Computed values

DFT (r2SCAN) run on cubic Nb₃Al₂C (P4₁32) finished: compression modulus = 199 GPa
DFT (r2SCAN) run on tetragonal SrPt₂Al₂ (I4/mmm) finished: compression modulus = 97 GPa
DFT (r2SCAN) run on tetragonal WAl (P4/nmm) finished: compression modulus = 189 GPa
DFT (r2SCAN) run on orthorhombic TaOs (Pmma) finished: compression modulus = 302 GPa
DFT (r2SCAN) run on tetragonal HfTi₄N₄ (I4/m) finished: compression modulus = 246 GPa
DFT (r2SCAN) run on Sr2CaMoO6 (P21/c) finished: compression modulus = 126 GPa
DFT (r2SCAN) run on tetragonal Sc₂MgGa₂ (P4/mbm) finished: compression modulus = 76 GPa
DFT (r2SCAN) run on monoclinic Ca₂Sn₃O₈ (C2/m) finished: compression modulus = 122 GPa
DFT (r2SCAN) run on Ba2Bi2O5 (P21/c) finished: compression modulus = 48 GPa
DFT (r2SCAN) run on tetragonal CaLa₅Te₈ (I4̄) finished: compression modulus = 49 GPa
DFT (r2SCAN) run on orthorhombic Sc₂CoCuSn₂ (Pmc2₁) finished: compression modulus = 90 GPa
r²SCAN+rVV10 run on tetragonal BaTe₃ (P4̄2₁m) finished: compression modulus = 29 GPa
r²SCAN+rVV10 run on smithsonite (ZnCO₃) (R3̄c) finished: compression modulus = 142 GPa; vs expt.: bulk modulus = 124 GPa (compression equation of state)
DFT (r2SCAN) run on cubic ZrTa₃C₄ (Pm3̄m) finished: compression modulus = 311 GPa
DFT (r2SCAN) run on Cu27Ag13 (P1) finished: compression modulus = 135 GPa
DFT (r2SCAN) run on tetragonal BaPbF₄ (P4/mmm) finished: compression modulus = 69 GPa
DFT (r2SCAN) run on Ti₂AlN MAX phase finished: compression modulus = 168 GPa; vs expt.: bulk modulus = 176.3 GPa (ultrasonic pulse echo)
DFT (r2SCAN) run on Zr3Pd4Bi4 (P-43m) finished: compression modulus = 98 GPa
DFT (r2SCAN) run on orthorhombic NiCuAl (Cmcm) finished: compression modulus = 170 GPa
r²SCAN+rVV10 run on tetragonal YTe₂ (P4/nmm) finished: compression modulus = 65 GPa
DFT (r2SCAN) run on cubic Ca₆TiO₈ (Fm3̄m) finished: compression modulus = 115 GPa
DFT (r2SCAN) run on tetragonal Ca₂Ni₆P₅ (I4/mmm) finished: compression modulus = 138 GPa
DFT-PBEsol run on orthorhombic SrCaAl₄ (Imm2) finished: compression modulus = 51 GPa
DFT (r2SCAN) run on wurtzite ZnO finished: compression modulus = 150 GPa; vs expt.: bulk modulus = 142.4 GPa (wurtzite)
r²SCAN+rVV10 run on tetragonal Cu₂TeCl (P4mm) finished: compression modulus = 25 GPa
DFT (r2SCAN) run on orthorhombic Y₄NiGe₈ (Pmm2) finished: compression modulus = 84 GPa
DFT (r2SCAN) run on tetragonal Rh₂MoO₆ (P4₂/mnm) finished: compression modulus = 252 GPa
DFT (r2SCAN) run on xenotime-type ScPO₄ finished: compression modulus = 171 GPa
DFT (r2SCAN) run on hexagonal InZr₃N₂ (P6₃/mmc) finished: compression modulus = 169 GPa
r²SCAN+rVV10 run on CaC4O4 (I41/amd) finished: compression modulus = 72 GPa
DFT (r2SCAN) run on orthorhombic Ti₄ZnN₂ (Cmcm) finished: compression modulus = 193 GPa
DFT-PBEsol run on B1 LaTe finished: compression modulus = 62 GPa; vs expt.: bulk modulus = 60.6 GPa